First-principles data

ThSe (Cmcm, #63) by r²SCAN => magnetic moment per atom 0.00 Bohr magnetons per atom
Rb2PdC2 (Pbcn) by r2SCAN+rVV10 => energy relative to competing phases 13 meV per atom
Ba2Tl2O3 (R-3m, #166) by r²SCAN => density ρ 7.86 g/cc, energy relative to competing phases 181 meV per atom, E_coh 4.12 eV per atom, electronic DOS g(E_F) 0.00 per eV per atom
Tl6Hg2Ba (P4/mmm, #123) by r2SCAN+rVV10, for the best-conducting or the mean polarisation => lowest plasmon excitation energy (polarization-averaged or polarized along the best-conducting direction) 9.82 eV
BeBC3N3 (R3m, #160) by HSE06 => calculated E_gap 2.93 eV
AuRbTe (P6_3/mmc, #194) by r2SCAN+rVV10, harmonic => square root of the one-axis MSD of tellurium atoms at 298 K from vdW-corrected r²SCAN 0.123 Å
Ta2NiSe3S2 (Cmcm, #63) by r2SCAN+rVV10 => average volume per atom 21.1 A^3/atom
Ag3K3As2 (R-3m, #166) by HSE06 => calculated lowest direct bandgap 1.64 eV
CdCl2-type NiI2 by r2SCAN+rVV10, averaged at 300 K => ⟨m_h*⟩ 1.67 mₑ
NbIO6 (R-3, #148) by r²SCAN => density ρ 5.28 g/cc, energy relative to competing phases 39 meV per atom, E_coh 4.42 eV per atom
ZnLi2TeSe (R3m, #160) by PBEsol's bands and phonons, by Fröhlich's formula => dimensionless Fröhlich electron–phonon coupling for the carrier type with the stronger coupling 0.9
ThLi2P2 (P-3m1, #164) by r2SCAN+rVV10 => frequency of the softest optical mode at the Brillouin-zone center 161 cm^-1, ω_max(Γ) with LO–TO splitting 435 cm^-1, average frequency ω_avg of the polar lattice vibrations 188 cm^-1
SnGaSr2N (P2_1/m, #11) by r2SCAN+rVV10 => magnetic moment per atom 0.00 Bohr magnetons per atom
Pt2Ca2Si (Fdd2, #43) by r²SCAN => spectral width of the hyperbolic region 0.00 eV, C*_ab 5, lightness index L* 77, color coordinate a* 1, b* value 5, minimum plasma energy over polarizations 1.61 eV
VO (Pmmn, #59) by r2SCANh => average volume per atom 9.8 A^3/atom [observed: VO (Fm-3m): volume = 8.57 Å³/atom (diffraction)]
B1 LiCl by r2SCAN+rVV10 => formation enthalpy -2.13 eV per atom [observed: formation enthalpy = -97.7 kcal/mol (single crystal, 298 K)]
Hg2As3Br (C2/c, #15) by an independent-particle absorption spectrum (r2SCAN+rVV10, shifted to HSE06's gap) => high-frequency dielectric constant ε_∞ in the independent-particle approximation 11.21, spread in the absorption edge across light polarizations 0.17 eV, Δn(1310 nm) 0.271, refractive index n (λ = 1310 nm) 3.47, calculated blueshift of the optical absorption onset from the electronic band gap 0.39 eV
chalcopyrite ZnSiP2 (I-42d, #122) by DD-r2SCANH with spin-orbit coupling => calculated E_gap 2.06 eV [observed: band gap = 2.1 eV (chalcopyrite)]
In5CdPt3 (P3m1, #156) by r2SCAN, from the optical spectrum => intraband plasma frequency 7.06 eV
CsP2ON3 (Ima2, #46), temperature: 300 by Boltzmann equation in PET-MAD, on a structure that the potential relaxed and DFT didn't => average κ_L at 300 K (MLIP, BTE) 3.76 W/(m·K), average isotopically pure lattice thermal conductivity at 300 K (BTE, machine-learning potential) 3.76 W/(m·K), average phonon broadening relative to mode frequency at 300 K from the BTE with a machine-learning force field 2.8 %, fractional contribution of the wave-like channel to κ_ph at T = 300 K from the BTE using a machine-learning potential (MLP) 12 %, relative contribution of four-phonon processes to the scattering of heat-carrying modes at 300 K, from the Boltzmann transport equation with a machine-learned potential 11 %, phonon mean free path at 50% cumulative lattice thermal conductivity at 300 K (BTE, machine-learning potential) 5.5 nm
gamma-KNO3 by r²SCAN => average volume per atom 15.1 A^3/atom [observed: volume = 15.53 Å³/atom (298 K, diffraction)]
RbUO3Cl (P21/m) by HSE06 => calculated lowest direct bandgap 3.82 eV
AuNa3O (Pm-3m, #221) by r2SCAN+rVV10 => density ρ 5.10 g/cc, energy relative to competing phases 52 meV per atom, E_coh 2.91 eV per atom
BaAgP (P63/mmc) by BEEF-vdW => density ρ 5.67 g/cc